First-principles data

Within HSE06, Ba4 H4 S1 Se1 in Cmmm is found to have a formation energy of -1.21 eV per atom. Within rVV10, LiBiOSe in P4/nmm is found to have a bulk modulus of 63 GPa. Within HSE06, Ag2HgBr2I2 in P1 (+1.5% biaxial strain in the (010) plane, other dimensions held) is found to have a calculated band gap of 2.32 eV. Within HSE06, Ni2 O6 Sb1 Sc1 in R3 (-0.5% equibiaxial strain in (11-20)) (remark: not the ground state) is found to have a largest spin moment on one atom of 1.741 μB, an energy relative to the unstrained cell of 0.547 meV/atom and a mean in-plane stress, positive in tension of -1.629 GPa. In the lab, Ni2 O6 Sb1 Sc1 (R3) shows an ordered moment of 1.87 μB (for Ni, in a helical model with equal moments, at 1.7 K, by neutron diffraction, on a powder).